Li17IrTa18O36 (P-3m1) by r2SCAN → volume 10 Å³ per atom
cubic FeCo7 (Im-3m, cubic) by r2SCAN → volume 11 Å³ per atom
cubic Sc3MgO (Pm-3m, cubic) by r²SCAN+rVV10 → volume 18 Å³ per atom
monoclinic Cs2BaNb2O7 (C2/m, monoclinic) by r2SCAN → volume 17 Å³ per atom
rhombohedral Y3BiO6 (R-3, rhombohedral) by r²SCANh → volume 15 Å³ per atom
tetragonal Tl4PbTe3 (I4/mcm, tetragonal) by r²SCANh → volume 33 Å³ per atom; vs lab value: volume 31.96 Å³/atom (diffraction)
orthorhombic NdGaTe2 (Cmcm, orthorhombic) by r²SCAN+rVV10 → volume 32 Å³ per atom
monoclinic Ca2ScTaO6 (P21/c, monoclinic) by PBEsol → volume 12 Å³ per atom
CdBe4Te5 (I-4) by r²SCAN+rVV10 → volume 25 Å³ per atom
triclinic La27Ir17Ga (P1, triclinic) by r2SCAN → volume 27 Å³ per atom
tetragonal ordered InAs0.25P0.75 (I-42m, tetragonal) by HSE06 → volume 26 Å³ per atom
tetragonal Ba7PbBi2O2 (I4/mmm, tetragonal) by r2SCAN → volume 36 Å³ per atom